DFT results

DFT-LDA predicts that InGaSSe [Pmn21] has a computed direct gap E_g,dir of 1.380 eV.
HSE06 hybrid DFT predicts that C10H8Br2F2N2Pd [P-1] has a computed direct gap E_g,dir of 3.815 eV.
HSE06+D3(BJ) predicts that C13H10N4O5 [C2] (at 1 GPa) has a computed direct gap E_g,dir of 2.854 eV.
DFT-LDA gives Cs2H2Te [C2/c] (+2% biaxial strain in the (010) plane) a computed direct gap E_g,dir of 2.672 eV.
r²SCAN+rVV10 predicts that C12H12Cl4N2Ni [#2] (on the lattice of C12H12Cl4N2Pd) has a computed direct gap E_g,dir of 0.729 eV.
r²SCAN0 predicts that monoclinic Cu2SiS3 [#9] (at 5 GPa) has a computed direct gap E_g,dir of 3.733 eV. As measured, Cu2SiS3 (Cc) at ambient pressure has a band gap of 2.56 eV (powder).
HSE06 hybrid DFT gives Rb2TeO2F4 [#87] a computed direct gap E_g,dir of 5.383 eV, a Voigt–Reuss–Hill shear modulus of 6.04 GPa, an isotropic Young's modulus in the Voigt–Reuss–Hill (VRH) scheme of 15.58 GPa, a second-order elastic constant C11 of 18.19 GPa, a second-order elastic constant C12 of 8.57 GPa and a second-order elastic constant C13 of 8.48 GPa.
B3LYP predicts that CH7N7O4 [#7] (-0.75% biaxial strain in the (001) plane) has a computed direct gap E_g,dir of 4.139 eV.